Computed values

At the DFT-HSE06 level, chlorine incorporated on the fluorine sublattice (site 3 of 5) in SrTaF7 (space group P2_1/m, #11) (substituted fraction x = 1/28) shows a theoretical maximum gap around the Fermi energy of 6.031 eV and a theoretical energy gap between occupied and unoccupied states of 6.031 eV.
Experimentally, undoped MgSiN2 (wurtzite-type superstructure, orthorhombic, Pna21) has a band gap of 5.6 eV (powder, X-ray absorption and emission spectroscopy). At the DFT-HSE06 level, Y substituting for Mg in orthorhombic MgSiN2 (space group Pna21) (1 in 8) shows a theoretical maximum gap around the Fermi energy of 4.353 eV, a theoretical energy gap between occupied and unoccupied states of 0.377 eV and a total spin moment ms of the cell of 1 Bohr magnetons.